Simulation summary

With HSE06, we obtain for Hf3TeSe8 [#166] a me* of 0.47 m₀.
Calculations on AcLaTl2Se2S2 [P2/m] with LAK (remark: doubtful: it includes the strain energy of another functional's geometry) yield an excess enthalpy over a mechanical mixture of P2/m AcLaTl2Se4 and P2/m AcLaTl2S4 of 4.188 meV atom⁻¹.
Calculations on CdMgO2 [#160] (+3.6% biaxial strain in the (0001) plane, other dimensions held) with HSE06 yield a theoretical Eg^dir of 2.120 eV.
When unstrained SnS (Pnma) is measured, the volume is 24.54 Å³/atom (diffraction). With HSE06, we obtain for alpha-SnS [#62] (-1.5% uniaxial strain along [010]) a V/N of 25 Å³/atom.
Calculations on Ir3Rb2CsO6 [#8] with PBEsol yield a formation energy per atom of -0.9 eV/atom.
With PBEsol, we obtain for GaZn2Co6V3 [#71] a net magnetization of 0.3 μ_B/atom.
Calculations on NaBTiO4 [I-4] with PBEsol yield a formation energy per atom of -2.6 eV/atom.
With PBEsol, we obtain for SnAg4Co [#12] a V/N of 17 Å³/atom.
Calculations on RhLiS2 [#164] with PET-OMat-S (machine-learned potential) (remark: without LO-TO splitting) yield an ω_max(Γ) of 320 cm-1.
Calculations on Ag3LiPd4Zr4 [#44] with r2SCAN yield a V/N of 18 Å³/atom.
Calculations on InSn3O [#221] (-2% biaxial strain in the (001) plane) with HSE06 yield a V/N of 22 Å³/atom.
With PET-MAD-S 1.6 (machine-learned potential), we obtain for RbPN2 [#227] a bulk modulus B of 184 GPa.
With rVV10, we obtain for NbMoSeTe3 [P3m1] (+3% biaxial strain in the (0001) plane, other dimensions held) (remark: doubtful: two programs disagree under rVV10) a net magnetization of 0.1 μ_B/atom.
With N12, we obtain for La2AsTe [#123] (on the lattice of La2AsSe) a lowest ω_opt(Γ) (< 0 if imaginary) of 66.51 cm-1.
With rVV10, we obtain for Sn2TiSe6 [#12] a DOS near EF (about ±0.2 eV) of 0.357 states/eV per atom, a G_Hill of 15.68 GPa, an aggregate Young's modulus Y (VRH) of 41.19 GPa and an isotropic Poisson ratio (VRH) of 0.313.
Calculations on Ag3PS4 [#215] with LDA+SOC (remark: doubtful: it includes the strain energy of another functional's geometry) yield a formation energy per atom of -0.2 eV/atom.
Calculations on TaNiO4 [#119] with vdW-DF-cx yield a DOS near EF (about ±0.4 eV) of 0.296 states/eV per atom.
With HSE06, we obtain for PdGe [#198] (at 15 GPa) (remark: without LO-TO splitting) an ω_max(Γ) of 222 cm-1.
Calculations on ZnMgO2 [#141] with PBEsol (remark: doubtful) yield a direction-averaged hole mass mh (harmonic mean) of 0.820 m₀.
With r2SCAN+D3(BJ), we obtain for Te2P2Se [#166] (remark: without LO-TO splitting) an ω_max(Γ) of 331 cm-1.
Calculations on RaLi4Sb2 [#166] (-1% biaxial strain in the (0001) plane) with HSEsol yield a V/N of 24 Å³/atom.
With r2SCAN, we obtain for ZnMg6S2Se5 [#160] a direction-averaged hole mass mh (harmonic mean) of 0.549 m₀.
With MN15-L, we obtain for K6Fr2Te3Se [#42] a me* of 0.31 m₀.
With HSE06, we obtain for MgCa2BaSi2O8 [#147] a formation energy per atom of -3.1 eV/atom.